{"compound": "orthorhombic SiSe₂", "system": "(100)-plane biaxial strain: -1.5%", "method": "PET-OMat-S+D3(BJ) (machine-learned potential)", "mean atomic volume [Å³ per atom]": 26.4, "experiment": "unstrained SiSe2 (Ibam): volume = 28.28 Å³/atom (diffraction)"}
{"compound": "pyrite-type RuS₂", "system": "pressurized to 6 GPa", "method": "PBEsol+SOC", "calculated minimum vertical band gap [eV]": 0.863, "experiment": "RuS2 (Pa-3) at ambient pressure: smallest direct gap = 1.85 eV"}